First-principles data

[r2SCAN] fluorite-type CoSi2 (Fm-3m), +2% biaxial strain in the (001) plane: cell volume per atom = 12.7 Å³ per atom [experiment: unstrained CoSi2 (Fm-3m): volume = 12.87 Å³/atom (diffraction)]
[PET-MAD-S 1.6 (machine-learned potential)] Rb2Ag2SeTe (P-6m2), -2% biaxial strain in the (10-10) plane: cell volume per atom = 31.3 Å³ per atom